Computed values

Formula	Space group	System	experiment	Theory	Remark	Result
PbGeO<sub>3</sub>	Cm	uniaxial [100] strain of -1%	unstrained PbGeO3 (R-3): volume 17.08 Å³/atom (293 K, diffraction)	PET-OMAD-S (machine-learned potential)	-	volume 15.1 Å³/atom
barium yttrium bismuth oxide Ba<sub>2</sub>YBiO<sub>6</sub>	P4/mmm	-	-	PBE	-	calculated smallest direct gap 0.556 eV
WC-type NbN	P-6m2	shear strain of +3.6% between the [1-100] and [11-20] directions	-	PBEsol	without LO-TO splitting	top optical phonon 547 cm-1
Fe5CuO8	R-3m	-	-	PET-OMat-S (machine-learned potential)	not the ground state	volume 11.1 Å³/atom